r2SCAN+rVV10 run on tetragonal AuCsI3 perovskite finished: volume = 40 Å³/atom; vs experiment: volume 41.49 Å³/atom (297 K, diffraction)
r2SCAN+U run on MgInCrO4 [P4122], at 600 K finished: median free path (heat carriers) = 60 nm, median speed (heat carriers) = 3.6 km/s, median lifetime (heat carriers) = 14 ps
r2SCAN+SOC run on GeSSe3Zr [Cmc21] (remark: The undoped crystal's own electrons and holes change the coefficient by 10 μV/K or more up to 10¹⁸ per cm³ at 900 K, and the second set's often at heavier doping and lower temperature too. Those values hang on the gap, and on giving electrons and holes the same relaxation time. r2SCAN usually makes a gap too narrow. HSE06 gives these bands a gap of 1.24 eV) finished: undoped Seebeck coefficient with scattering by density of states (600 K) = 503 μV/K, undoped Seebeck coefficient with scattering by density of states (900 K) = 343 μV/K
r2SCAN+rVV10 run on AsMnRb [P4/nmm] finished: vibrational free energy (50 K) = 23 meV/atom, vibrational free energy (100 K) = 18 meV/atom, vibrational free energy (200 K) = -7 meV/atom, vibrational free energy (298 K) = -42 meV/atom, vibrational free energy (600 K) = -196 meV/atom, vibrational free energy (1000 K) = -459 meV/atom
r2SCAN+U run on Cu2NiO3 [Pmmn] (remark: without LO-TO splitting) finished: highest zone-center phonon frequency = 563 cm-1
r2SCAN+rVV10 run on ordered Cs0.5Li0.5Cl [C2/c] finished: rms displacement at 298 K (Cl, a) = 0.170 Å, rms displacement at 298 K (Cl, b) = 0.185 Å, rms displacement at 298 K (Cl, c) = 0.154 Å
r2SCAN+SOC run on TlBr [Cmcm], holes finished: highest power factor over relaxation time (300 K) = 7.3 ×10¹⁰ W/(m K² s), highest power factor over relaxation time (600 K) = 25 ×10¹⁰ W/(m K² s), highest power factor over relaxation time (900 K) = 50 ×10¹⁰ W/(m K² s)
DFT-r2SCAN run on O9Sr3Ta2Zn [P-3m1] finished: percent change of axes for 1 percent of volume (a) = 0.34, percent change of axes for 1 percent of volume (c) = 0.33
HSE06+SOC run on IrNbS4 [Pmn21] finished: undoped carriers of each sign (600 K) = 9.2e+16 per cm³, undoped carriers of each sign (900 K) = 2.4e+18 per cm³
r2SCAN+SOC run on ordered SrSe0.5S0.5 [R-3m], hole transport finished: Seebeck coefficient at 300 K (doping 1e+18 per cm³) = 483 μV/K, Seebeck coefficient at 300 K (doping 1e+19 per cm³) = 293 μV/K, Seebeck coefficient at 300 K (doping 1e+20 per cm³) = 140 μV/K, Seebeck coefficient at 300 K (doping 1e+21 per cm³) = 47 μV/K
DFT-r2SCAN run on inverse perovskite InNNd3 finished: phonon-limited resistivity at 300 K = 31 μΩ cm
r2SCAN+SOC run on Sr3CaSe4 [P4/mmm], holes finished: Seebeck coefficient at 600 K (doping 1e+18 per cm³) = 594 μV/K, Seebeck coefficient at 600 K (doping 1e+19 per cm³) = 396 μV/K, Seebeck coefficient at 600 K (doping 1e+20 per cm³) = 207 μV/K, Seebeck coefficient at 600 K (doping 1e+21 per cm³) = 74 μV/K